DFT results

Compound & Symmetry & Case & Method & Remark & Result & lab value \\
\hline
PbCu$_{2}$O$_{2}$ & C2/c, no. 15 & - & HISS & - & theoretical direct band gap 2.512 eV & band gap = 1.7 eV (powder, optical measurement) \\
Sr3Ti2SnO9 & P-3m1 & -1.2% uniaxial strain along [11-20] & HSE06 & - & theoretical direct band gap 4.294 eV & - \\
ordered InP$_{0.2}$Sb$_{0.8}$ & I-4, no. 82 & - & HSE06 & - & theoretical direct band gap 0.443 eV; m$_{h}$* (harmonic average over directions) 0.068 m_e & - \\
α-HfBaP$_{2}$O$_{8}$ & - & -1.5% uniaxial strain along [001] & DD-PBE0+SOC & - & theoretical direct band gap 8.743 eV & - \\
HgCd$_{2}$S$_{2}$Te & Imm2, no. 44 & +1.5% biaxial strain in the (010) plane & B1WC & - & theoretical direct band gap 0.888 eV & - \\
Bi$_{2}$Au$_{3}$Rb$_{2}$Cs & R-3m, no. 166 & - & evGW0@r2SCAN & - & theoretical direct band gap 1.676 eV & - \\
CdI2-type tin(IV) selenide & - & +2% uniaxial strain along [0001] & r2SCAN+D3(BJ) & doubtful: two programs disagree under rev-vdW-DF2 & theoretical direct band gap 1.455 eV & unstrained SnSe2 (P-3m1): smallest direct gap = 1.62 eV (optical measurement) \\
AlSc$_{2}$F$_{9}$ & P-3m1, no. 164 & -1.6% biaxial strain in the (0001) plane & r2SCAN & - & theoretical direct band gap 7.255 eV & - \\
MgSbTe2Br & C2/m & on the lattice of MgSbSe2Br & r2SCAN0 & - & theoretical direct band gap 2.466 eV & - \\
NbS$_{2}$Cl$_{2}$ & C2/m, no. 12 & - & HSE06+D3(BJ) & - & theoretical direct band gap 2.436 eV & - \\
InAuI$_{4}$ & I-4, no. 82 & - & PBE0 & - & theoretical direct band gap 3.280 eV & - \\
ordered Mg$_{0.4}$Cd$_{0.2}$Zn$_{0.4}$Te & R3m, no. 160 & - & HSE06 & - & theoretical direct band gap 2.091 eV & - \\
ordered MgSn$_{0.5}$Ge$_{0.5}$N$_{2}$ & Pmn2$_{1}$, no. 31 & - & DD-RSH-CAM & - & theoretical direct band gap 3.327 eV & - \\
BeCdSe2 & Pmc21 & - & DD-RSH-CAM & - & theoretical direct band gap 3.016 eV & - \\
NbSe2Cl2 & C2/m & - & HSE06+D3 & - & theoretical direct band gap 1.756 eV & - \\
HgCd$_{5}$Se$_{4}$Te$_{2}$ & P3m1, no. 156 & - & HSE06 & - & theoretical direct band gap 0.555 eV; m$_{h}$* (harmonic average over directions) 0.235 m_e & - \\